When rhombohedral Ga4AlP2Sb3 (space group R3m) is calculated with DFT-r2SCAN, the lattice parameter along the a axis is 4.162 Å and the length of lattice vector c is 50.86 Å.
When a neutral Cl-site vacancy (3-fold site) in orthorhombic RbCa2Cl5 (space group Immm) (32 atoms per supercell) is calculated with DFT-r2SCAN, the total spin magnetic moment of the cell is 1 μ_B and the maximum site-projected spin moment is 0.060 μ_B.
When monoclinic Ag4MnCoAl2S8 (space group C2) is calculated with DFT-PBEsol, the net spin moment is 0.40 μB per atom.
Measurements on bulk PbSe0.5Te0.5 (alloy, Fm-3m) find a band gap of 0.3 eV (300 K, optical gap). When the (001) surface of Pb2SeTe (space group I41/amd) (9.4 Å film) is calculated with DFT-HSE06, the theoretical band-gap energy is 0.80 eV.
When neutral Se on the Sn site in a sheet of Hf2SnSe6 (36 atoms per supercell) is calculated with DFT-HSE06, the out-of-plane distance between the outermost atoms is 3.132 Å, the average outward displacement of the defect's nearest neighbors is -0.081 Å and the largest displacement magnitude among host-lattice atoms is 0.081 Å.
When alpha-TeVO4(0 0 1) (18.1 Å thick layer) is calculated with DFT-PBEsol, the ionization energy is 4.84 eV.
When rhombohedral VCo3(0001) (space group R-3m) (8.0 Å thick layer) is calculated with r2SCAN+rVV10 (remark: doubtful: it includes the strain energy of another functional's geometry), the E_surf is 2.40 J/m^2.
We ran DFT-r2SCAN on rhombohedral Y4PdAg2Ga(10-10) (space group R-3m) (5.8 Å thick layer) and found that its N(E) within ~0.2 eV of EF is 0.829 states/eV per atom.
When P-site Ge in tetragonal Al3N2P (space group I-4m2) (substitution level 1/9) is calculated with DFT-r2SCAN, the lattice parameter along the a axis is 3.355 Å, the length of lattice vector c is 14.10 Å, the mean dopant-site bond length (CN = 4) is 2.327 Å and the lattice volume change on a per-atom basis is 0.379 %.
We ran DFT-r2SCAN on a neutral Nb-site vacancy in tetragonal Mg2NbRh4In (space group P4/mmm) (32 atoms per supercell) and found that its N(E) within ~0.4 eV of EF is 0.319 states/eV per atom.
When orthorhombic NbRh5 (space group Cmmm) is calculated with DFT-PBEsol, the N(E) within ~0.2 eV of EF is 0.805 states/eV per atom, the G_Hill is 157.2 GPa, the VRH Young's modulus is 397.5 GPa, the Poisson's ratio from the Hill-averaged bulk and shear moduli is 0.265, the longitudinal wave velocity of the polycrystalline aggregate is 6.399 km/s and the transverse elastic wave velocity in the polycrystal is 3.621 km/s.
When Ag-site Pt (14-fold site) in tetragonal Sc4ZrAg3 (space group P4/mmm) (substitution level 1/12) is calculated with DFT-HSE06, the ΔE_sub is -2.41 eV.
When Nb-site Mn in A15 niobium-germanium (substitution level 1/24) is calculated with r2SCAN+rVV10, the ΔE_sub is 0.18 eV.
We ran DFT-r2SCAN on Ga-site Cd (3-fold site) in hexagonal Ba2Sr3InGa5 (space group P-6m2) (substitution level 1/20) and found that its N(E) within ~0.4 eV of EF is 0.543 states/eV per atom.
When Li substituting for Mg (4-fold site) in Mg9Si5 (space group P63/m) (1 in 18) is calculated with DFT-r2SCAN, the ΔE_sub is 0.00 eV.
We ran r2SCAN+rVV10 on trigonal lithium hexafluorozirconate(10-11) (12.6 Å thick layer) and found that its E_surf is 0.59 J/m^2.
We ran MACE-MPA-0 (machine-learned potential) on a neutral Br vacancy (site 1 of 3) in MoBr4 (space group C2/m) (30-atom cell, Mo-rich) (remark: doubtful: it includes the strain energy of another functional's geometry) and found that its ΔEf is 1.54 eV.
We ran BEEF-vdW on orthorhombic Ba2MgP2(1 0 0) (space group Cmc21) (8.9 Å thick layer) and found that its EA is 2.94 eV.
We ran DFT-PBEsol on tetragonal TiCoAl (space group I4mm) and found that its elastic stiffness constant C13 is 127.1 GPa, its elastic stiffness constant C33 is 196.1 GPa, its elastic stiffness constant C44 is 99.00 GPa, its Poisson's ratio from the Hill-averaged bulk and shear moduli is 0.291, its longitudinal wave velocity of the polycrystalline aggregate is 6.768 km/s and its transverse elastic wave velocity in the polycrystal is 3.677 km/s.
When orthorhombic Ca2LaIr(0 1 0) (space group Pnma) (9.6 Å thick layer) is calculated with mBEEF (remark: doubtful: it includes the strain energy of another functional's geometry), the E_surf is 0.52 J/m^2.
When Ga-site Mg (site 2 of 2) in monoclinic Sc3In3Ga2N8 (space group P2/m) (substitution level 1/4) is calculated with DFT-PBEsol, the ΔE_sub is -0.77 eV.
We ran AM05 on monoclinic ScAgF4(0 1 0) (space group P21/c) (12.9 Å thick layer) and found that its EA is 3.70 eV.
We ran SG4 on In4PAsSb2 (space group I-42m) and found that its theoretical ε(lowest unoccupied) − ε(highest occupied) is 0.000 eV.
When the (110) surface of LiTlSe2 (space group I-42d) (8.4 Å film) is calculated with DFT (LDA), the EA is 4.69 eV.
When the neutral Ga self-interstitial in trigonal In7GaSe8 (space group P3m1) (48-atom supercell, elemental reference states) is calculated with SCAN+rVV10 (remark: doubtful: it includes the strain energy of another functional's geometry), the ΔEf is 1.61 eV.
We ran mBEEF on tetragonal Ti3RhPt2(1 0 1) (space group P4/mmm) (10.9 Å thick layer) (remark: doubtful: it includes the strain energy of another functional's geometry) and found that its E_surf is 2.28 J/m^2.
When orthorhombic In2PAs (space group Pca21) is calculated with DFT-r2SCAN (remark: doubtful: the gap is so narrow that the bands may be crossed or inverted), the theoretical band-gap energy is 0.05 eV.
We ran DFT-r2SCAN on neutral Te on the Zn site (site 5 of 8) in trigonal Zn8S5Se2Te (space group P3m1) (48-atom supercell, elemental reference states) and found that its ΔEf is 3.97 eV.
When trigonal PtCu2(10-10) (space group P-3m1) (4.6 Å thick layer) is calculated with MEAM (force field), the E_surf is 1.63 J/m^2.
When rhombohedral Sr2AsCl (space group R-3m) is calculated with PET-OMat-S (machine-learned potential), the formation enthalpy is -1.75 eV atom⁻¹.
When tetragonal BaRhIrSn2(1 0 0) (space group P4/nmm) (4.6 Å thick layer) is calculated with DFT-HSE06, the workfunction is 3.31 eV.
When a 2D slab of 3R-indium monoselenide (1-layer slab) is calculated with rev-vdW-DF2, the ionization energy is 6.18 eV.